DFT results

FePt2Au, (11-20) slab, approximately 8 Å thick, with Cu on the outermost Au sites
functional: PBEsol
DOS within ~0.2 eV of E_F: 0.773 states/eV per atom
spin polarisation in the vicinity of the Fermi level: -37.25 %
highest spin moment of any atom: 3.114 Bohr magnetons

Ti2AlO [P63/mmc], neutral Ti vacancy, supercell size: 32 atoms, reference: pure elements
functional: HSE06
remark: doubtful: it includes the strain energy of another functional's geometry
formation enthalpy: 1.98 eV

monoclinic gadolinium sesquioxide [C2/m], Ca at the Gd position (site 2 of 3), 1 of 12 replaced
functional: PBEsol
net spin magnetization integrated over the cell: 76 Bohr magnetons
highest spin moment of any atom: 6.772 Bohr magnetons

Ba4Sr4Ca5 [P-1], neutral Sr-on-Ca antisite (next to 4 Ba and 8 Ca), 26-atom host supercell
functional: HSE06
DOS within ~0.4 eV of E_F: 1.125 states/eV per atom

SrZn2AlSi (100) surface [I4mm], t_film = 10.6 Å
functional: r2SCAN+D3(BJ)
DOS within ~0.2 eV of E_F: 0.281 states/eV per atom

Zr6MoAg [C2/m], W at the Mo position, 1 of 4 replaced
functional: PBEsol
substitutional energy: 0.38 eV

TaNi6Zn [P-6m2], neutral Ni vacancy (site 1 of 2), supercell size: 24 atoms, reference: pure elements
functional: r2SCAN+rVV10
formation enthalpy: 1.64 eV

MgCdZn2O4 (100) surface [I-4m2], t_film = 6.6 Å
functional: PBEsol
E_vac − E_CBM: 4.02 eV

WMoP2Sb2 [Cm], Te at the Sb position (next to 1 Mo, 1 P and 2 W), doped with 25% tellurium
functional: rev-vdW-DF2
DOS within ~0.4 eV of E_F: 0.377 states/eV per atom

ZrPtSe4 [C2/m]
functional: HSE06+D3
unit-cell edge length a: 14.22 Å
unit-cell parameter b: 3.727 Å
lattice parameter c: 12.43 Å
theoretical density: 6.847 g/cm^3
mean NN distance: 2.564 Å
angle β between the conventional lattice vectors a and c: 117.5 degrees

Mg4SnSeS2Te2 [Pm]
functional: HSE06
photon energy at which the absorption coefficient reaches 10 μm⁻¹: 2.399 eV
R(589 nm): 30.75 %
refractive index at a wavelength of 589 nm: 3.486
absorption index k at 589 nm: 0.097
refractive index at a wavelength of 193 nm: 2.127
absorption index k at 193 nm: 2.201

Sc4BiTe3 [Cmmm]
functional: PBEsol
Debye temperature from elastic constants: 258.9 K

Y2OsNiSi2Ge2 [Pm]
functional: r2SCAN
atomic volume: 17.8 Å3/atom

HfIrSn (110) surface [F-43m], t_film = 6.7 Å
functional: PBEsol
work function Φ: 4.23 eV

Sr2Ir4SnSb3 [P-4m2]
functional: r2SCAN-L
DOS within ~0.4 eV of E_F: 0.557 states/eV per atom

ordered Si0.5Ge0.25Sn0.25 [Ama2]
functional: HSE06
computed E_gap: 0.00 eV

LaY2Cu2Al7 [C2/m], neutral Cu interstitial, 36-atom cell
functional: SOGGA
DOS within ~0.4 eV of E_F: 0.389 states/eV per atom

ordered W0.8Mo0.2Si2 (100) surface [C2/m], t_film = 8.3 Å
functional: r2SCAN
DOS within ~0.2 eV of E_F: 0.401 states/eV per atom

LaYAuZn [P4mm]
functional: HSE06
DOS within ~0.2 eV of E_F: 0.613 states/eV per atom
Fermi-surface average of v_F: 3.943 10⁵ m/s

karrooite (magnesium dititanate) [Cmcm]
functional: HSE06
unit-cell edge length a: 3.716 Å
unit-cell parameter b: 9.701 Å
lattice parameter c: 10.00 Å
experimental value: a = 3.745, b = 9.728, c = 9.99 Å (diffraction, on the paper's own axes)

RbMgSb (100) surface [P4/nmm], t_film = 12.1 Å
functional: HSEsol+SOC
E_vac − E_CBM: 2.46 eV

UAsS (100) surface [P4/nmm], t_film = 3.8 Å
functional: PBEsol
work function Φ: 4.98 eV

V3C (100) surface [Pmmn], t_film = 4.1 Å
functional: r2SCAN
DOS within ~0.2 eV of E_F: 1.140 states/eV per atom

Sr3MgV2O9 [P-3m1], Si at the vanadium position, 1 of 6 replaced
functional: r2SCAN+rVV10
remark: doubtful: it includes the strain energy of another functional's geometry
substitutional energy: 1.42 eV

HgZnS2 [Pna21]
functional: r2SCAN+D4+SOC
m_e*: 0.12 m_e

YHfNi2Al4 [Amm2], (010) surface, 4.1 Å film
functional: HSE06
work function Φ: 4.11 eV

Hf2TaSSe5 [P3m1], neutral S-on-Se antisite (site 5 of 5), 36-atom host supercell
functional: HSE12s
DOS within ~0.4 eV of E_F: 0.222 states/eV per atom

CdZnSi2As4 [I-4]
functional: PET-OMat-S (machine-learned potential)
atomic volume: 23.5 Å3/atom

double perovskite Ba2LiOsO6, neutral Li-on-Os antisite, supercell size: 40 atoms, reference: pure elements
functional: PBEsol
remark: doubtful: two programs disagree under PBEsol
formation enthalpy: 7.44 eV

V7Co6 [R-3m]
functional: MACE-MPA-0 (machine-learned potential)
lowest zone-center optical phonon frequency (negative if imaginary): 82.25 1/cm

hexagonal perovskite barium nickel trioxide, Mo at the Ni position, 1 of 6 replaced
functional: r2SCAN+rVV10
net spin magnetization integrated over the cell: 2 Bohr magnetons
highest spin moment of any atom: 0.772 Bohr magnetons

clinopyroxene MgGeO3 [C2/c], Mo substituting for Mg (site 2 of 2), 25% Mo
functional: PBEsol
remark: doubtful: the moment doesn't fit the electron count, so bands are partly filled on this k-mesh
net spin magnetization integrated over the cell: 2.686 Bohr magnetons
highest spin moment of any atom: 1.755 Bohr magnetons